Calculated properties

Within r²SCAN, CuSr2LiO4(101) [#139] is found to have an ionization potential of 3.37 eV. Rh2CaB2 [#70] was studied in r²SCAN+rVV10, where its net magnetic moment equals 0.00 μB per atom. Measurements on CuGaO2 (Pna21) find an optical gap of 1.47 eV (at an unstated temperature, by diffuse reflectance, on a powder). Within HSE, delafossite CuGaO2 [R-3m] is found to have a calculated least direct gap of 3.82 eV. Cu2O, doped with 10^16 cm⁻³ N, grown at 1100 °C with anion share 0.05 and 10^0 bar of hydrogen, annealed at 600 °C was studied in VASP (PBEsol with hybrid band edges) (remark: hydrogen from H2 or its compound with the anion, whichever gives it the lower chemical potential), where its log10 of the compensating charge per cm³ equals 19.51, its log10 of the solubility per cm³ equals 16.19 and its supersaturation equals -0.0510 eV. Within r²SCAN+rVV10, GaAl [P3m1] is found to have a net magnetic moment of 0.00 μB per atom. Ru2BaP2 [#139] was studied in GGA-PBE, where its density equals 6.64 g/cm³, its cohesive energy equals 5.43 eV/atom and its states at Fermi level equals 0.34 per eV per atom. NV⁻ in 3C-SiC with back C+Sn+Sn at (+2, +2, 0)% strain was studied in VASP (PBE), where its zero-field splitting D equals 1745 MHz, its rhombic splitting E equals 390 MHz and its contact coupling a of ¹³C at C1 equals 41.7 MHz. Within r²SCAN, against HSE06's band edges, zirconium incorporated on the tantalum sublattice (Zr_Ta) in TaIrO4 [#109] is found to have a defect's acceptor level, above the valence-band top of 0.27 eV and a defect's deepest level, from the nearer band edge of 0.27 eV. Pt3La(221) [#221] was studied in GGA-PBE, where its surface energy equals 0.94 J/m². AlIr7 [#225] was studied in GGA-PBEsol, where its calculated band gap equals 0.00 eV. Within our DFT code (r²SCAN), BP:Be ([Be] = 10^19 cm⁻³, growth temperature 975 °C, anion share 0.5) (remark: in holes, at the solubility limit) is found to have a log10 of the doping limit per cm³ of 18.62. Within VASP (PBEsol with hybrid band edges), P/S co-doped ZnTe (P: 10^17 cm⁻³, S: 10^17.5 cm⁻³, growth temperature: 700 °C, anion share: 0.2) is found to have a log10 of the holes per cm³ of 16.96, a log10 of the compensating charge per cm³ of 13.61 and a supersaturation of -0.542 eV. Within our DFT code (rVV10), Cd-MOF-74 with Mg substituted at 3 of the six metal sites and N on the linker rings is found to have a binding of PH3 of 70.3 kJ/mol, a binding of CO2 of 54.8 kJ/mol and a largest sphere that passes of 11 Å. Within VASP (PBE), Si in −1.5% strained Ge(001) in the presence of I (Δμ = −0.25 eV) is found to have a surface energy of 0.612 J/m², a distance to a phase boundary of 0.13 eV and a segregation energy of -0.108 eV. When AlScO3 (Pnma) is measured, the volume is 9.30 Å³/atom (diffraction). orthorhombic perovskite AlScO3 (compare: mixture) was studied in GGA-PBEsol, where its volume in PBEsol equals 9.25 Å³ per atom and its formation energy in PBEsol equals -3.359 eV per atom. W-4Re (ε_glide = −1%) was studied in VASP (PBE) with frozen cores (remark: counted from the easy core), where its energy of the hard core equals 151 meV per b. 1T-Gd2CCl2 was studied in r²SCAN+rVV10, where its exfoliation energy equals 13.9 meV/Å². Sr2ThC6 [I4/mmm] was studied in r²SCAN+rVV10, where its volume equals 17.0 Å³ per atom. Within the free ion's multiplets, GdY2Zn3 [P4/mmm] is found to have a free f ion's effective moment at 300 K of 7.9 μB. PdRhSi2 [#14] was studied in r²SCAN, where its formation energy equals -0.70 eV per atom. Within GGA-PBE, Ba2CuO2I [C2/m] is found to have a formation energy of -1.80 eV per atom. Within r²SCAN, Ba2Ni2CuN2 [Cmce] is found to have a volume of 19.7 Å³ per atom. Within PBEsol against the same mixture, orthorhombic Ni2Si (compare: mixture) is found to have an energy in PBEsol above the mixture of its competing phases of -46 meV per atom. Bi5Li3I12 [#146] was studied in r²SCAN, where its net magnetic moment equals 0.00 μB per atom.